- Pb2Mn2CrO9 (space group P-1): r2SCAN+U formation energy -1.73 eV per atom
- PtAu2Zn (space group P4/mmm): r2SCAN meta-GGA formation energy -0.26 eV per atom
- alpha-PdCl2: r2SCAN+rVV10 formation energy -0.68 eV per atom [lab value: formation enthalpy = -189.9 kJ/mol, or -0.6561 eV/atom (298 K)]
- WFeCo2 (space group P4/mmm): r2SCAN meta-GGA formation energy 0.19 eV per atom
- Hf5Ru6In (space group Immm): r2SCAN meta-GGA formation energy -0.78 eV per atom
- U4Tc7Ge6 (space group Im-3m): r2SCAN meta-GGA formation energy -0.48 eV per atom
- LaMnO3 (space group P63/mmc): r2SCAN+U formation energy -2.90 eV per atom [lab value: LaMnO3 (Pnma): formation enthalpy = -1425 kJ/mol (298.15 K, experimental standard enthalpy)]
- ordered Cs0.5Rb0.5Au2P (space group I-4m2): r2SCAN+rVV10 formation energy -0.41 eV per atom
- C9H10N4O (space group P-1): r2SCAN+rVV10 formation energy -0.10 eV per atom
- BiFeO3 (space group C2/c): r2SCAN+U formation energy -1.52 eV per atom
- LaP3O9 (space group Cc): r2SCAN meta-GGA formation energy -2.70 eV per atom
- MnPtCuZn (space group F-43m): r2SCAN meta-GGA formation energy -0.40 eV per atom
- Sr2ZrMoO6 (space group P21/c): r2SCAN+U formation energy -3.15 eV per atom
- Y4BiAs3 (space group P63/mmc): r2SCAN+rVV10 formation energy -1.64 eV per atom
- GdYbAg2 (space group Fm-3m): r2SCAN meta-GGA formation energy -0.30 eV per atom
- Ca2SnRuO6 (space group P21/c): r2SCAN meta-GGA formation energy -2.25 eV per atom
- PtInGa2 (space group Cmcm): r2SCAN meta-GGA formation energy -0.43 eV per atom
- La5Pd5Ag2 (space group C2/m): r2SCAN meta-GGA formation energy -0.67 eV per atom
- TaW3 (space group Cmcm): r2SCAN meta-GGA formation energy -0.09 eV per atom
- Ca3Pt5Zn6 (space group Pmmn): r2SCAN meta-GGA formation energy -0.76 eV per atom
- YFeGe3 (space group Cmcm): r2SCAN meta-GGA formation energy -0.28 eV per atom
- NiCo2Te6 (space group P-31m): r2SCAN+rVV10 formation energy -0.21 eV per atom
- Ac4PdO7 (space group C2/m): r2SCAN meta-GGA formation energy -3.14 eV per atom
- DyPdAs (space group Pnma): r2SCAN meta-GGA formation energy -1.33 eV per atom